How well do first-principles methods describe double perovskite Ca2FeOsO6?

Band gap. Experiment gives 1.2 eV. Calculations give 0.98 eV with r2SCAN, 2.23 eV with HSE06 and 0.37 eV with PBE.

Curie temperature. In the lab it is 320 K. Calculations give 243 K with r²SCAN+U.